Computed values

B2 caesium fluoride | HSE06 | volume 24.7 Å³ per atom [experimental value: CsF (Fm-3m): volume = 27.11 Å³/atom (diffraction)]
orthorhombic ZrNbAl in Pnma | r2SCAN | volume 19.3 Å³ per atom
orthorhombic LiH₃F₄ in Cmc2₁ | r2SCAN | volume 14.4 Å³ per atom
GdOI2 in C2/m | r2SCAN+rVV10 | volume 28.4 Å³ per atom
hexagonal SrAu₃ in P6₃/mmc | PBE | volume 23.7 Å³ per atom
hexagonal Y₂Ni₂I in P6₃/mmc | r2SCAN+rVV10 | volume 22.8 Å³ per atom
rhombohedral Li₄Fe₃VO₈ in R3̄m | r2SCAN+U | volume 9.1 Å³ per atom
monoclinic Os₃C₄O₄I₈ in C2/m | r2SCAN+D3 | volume 27.5 Å³ per atom
ZnMnGe2O6 in C2/c | r2SCAN+U+rVV10 | volume 11.4 Å³ per atom
tetragonal Ni₇Pd in P4/mmm | r2SCAN | volume 11.1 Å³ per atom
orthorhombic Fe₂OF₄·2H₂O in Cmce | r2SCAN+U | volume 9.8 Å³ per atom
monoclinic LuMgV₂O₆ in Pc | r2SCAN+U | volume 10.2 Å³ per atom